Computed values

| crystal | space group | method | remark | calculated band gap [eV] | expt. |
|---|---|---|---|---|---|
| potassium yttrium scandium selenide K₂YScSe₄ | R-3m | r2SCAN+rVV10 | - | 1.93 | - |
| CaAl2Se4 | R-3m | r2SCAN+rVV10 | - | 1.31 | - |
| intermetallic Na₂Li₅Ca₄Bi₅ | I-4 | DFT-r2SCAN | - | 1.58 | - |
| Ba2OCl2 | Ibam | DFT-HSE06 | - | 4.62 | - |
| Li2CaBeN2 | Pnnm | DFT-HSE06 | - | 2.92 | - |
| layered perovskite Sr₂TiO₄ | - | r2SCANh | - | 3.30 | band gap = 3.52 eV (powder, 295 K, diffuse reflectance) |
| intermetallic AcPdBi | F-43m | DFT-HSE06 | - | 0.17 | - |
| CeMn₂SiN | Cmcm | DFT-r2SCAN | - | 0.00 | - |
| sodium chromium oxide Na₃Cr₅O₈ | P2/m | r2SCAN+U | - | 0.07 | - |
| Ho3TaN4 | Pm-3m | DFT-r2SCAN | 4f levels left out | 0.00 | - |
| Li3CaF5 | Cmcm | DFT-HSE06 | - | 9.42 | - |
| Pb₃S₂I₂ | C2/m | DFT-HSE06 | - | 1.91 | - |
| Ba₂OTe | P4/nmm | DFT-HSE06 | - | 2.64 | optical gap = 2.93 eV (for light polarised perpendicular to c, at an unstated temperature, by optical absorption, on a thin flake of a single crystal) |
| Cs2CoO3 | C2 | r2SCAN+U | - | 1.07 | - |
| Lu₂CI₂ | R-3m | DFT-HSE06 | - | 1.06 | - |
| sodium tin sulfide NaSnS₂ | R-3m | DFT-r2SCAN | - | 0.00 | - |